PtGe2, (110) slab, about 11 Å thick; DFT (PBEsol); unit-cell parameter a: 4.242 Å; b-axis lattice constant: 5.999 Å; average nearest-neighbour interatomic distance: 2.546 Å; geometric thickness (center to center of the outermost atoms): 8.607 Å
WSeS (Cm); B3PW91; calculated band gap: 1.98 eV [lab value: WSeS (P3m1): optical gap 1.84 eV (film, 1 layer, photoluminescence band centre)]
NbZr4C4 (I4/m), Hf_{Zr} defect, 1 in 16; HSE06 hybrid DFT; density of states N(E) averaged over approximately EF ± 0.4 eV: 0.348 states/eV per atom
Ag2Ca3Ge4 (C2/m), Sb_{Ge} defect (3-fold site), 1 in 12; HISS; density of states N(E) averaged over approximately EF ± 0.4 eV: 0.266 states/eV per atom
PtIr8 (I4/mmm), (100) surface, 16.3 Å film; HSE06 hybrid DFT (remark: doubtful: it includes the strain energy of another functional's geometry); surface formation energy: 3.32 J m⁻²
Cu3Au2 (Immm); HSE06 hybrid DFT; density of states N(E) averaged over approximately EF ± 0.2 eV: 0.227 states/eV per atom
PdNi3Si4 (I4mm); r2SCAN meta-GGA; heat of formation: -0.38 eV atom⁻¹
HfMo2Ga2 (P4/mbm); r2SCAN meta-GGA; calculated band gap: 0.00 eV
Mo3HfSe2Te6 (P3m1), Sb_{Te} defect (site 6 of 6), 1 in 24; OFR2; density of states N(E) averaged over approximately EF ± 0.4 eV: 0.251 states/eV per atom
stannite Cu2CdSiTe4 (I-42m), (100) surface, 9.1 Å film; DFT (PBEsol); average nearest-neighbour interatomic distance: 2.510 Å; separation of the film's two opposite outermost atomic planes: 9.348 Å; minimum interatomic distance: 2.411 Å
Ag (Im-3m); DFT (PBEsol); optical reflectivity at a wavelength of 589 nm: 93.54 %; index of refraction n for 589 nm light: 0.124 [lab value: Ag (Fm-3m): refractive index 0.05 (at 600 nm, 298 K, bulk sample)]
Zn3Ag2Au6 (C2/m), (100) surface, 9.2 Å film; r2SCAN+SOC (remark: doubtful); density of states N(E) averaged over approximately EF ± 0.2 eV: 0.330 states/eV per atom
HfSSe (C2/m), two-dimensional structure, 5 layers; mTASK; directionally averaged hole effective mass (harmonic mean): 0.245 m_e
ZnIr2Sr (R-3m), Pt_{Ir} defect, 1 in 16; r2SCAN meta-GGA; density of states N(E) averaged over approximately EF ± 0.4 eV: 0.599 states/eV per atom
ZnBaGe3 (I4mm), (100) surface, 4.7 Å film; BLYP (remark: doubtful: it includes the strain energy of another functional's geometry); surface formation energy: 0.27 J m⁻²
Ir3CoSi2 (Pmc21), (110) surface, 3.5 Å film; DFT (PBEsol); average nearest-neighbour interatomic distance: 2.338 Å; separation of the film's two opposite outermost atomic planes: 2.356 Å; minimum interatomic distance: 2.292 Å